Computed values

Within HISS, the (1 1 0) AgCa₂N surface [Cmcm] (10.4 Å thick layer) is found to have a theoretical bandgap energy of 0.00 eV.
PdY₃ [Pnma] was studied in DFT (LDA), where its theoretical bandgap energy equals 0.00 eV. Measurements on it find a band gap of 0 eV (metallic, no gap).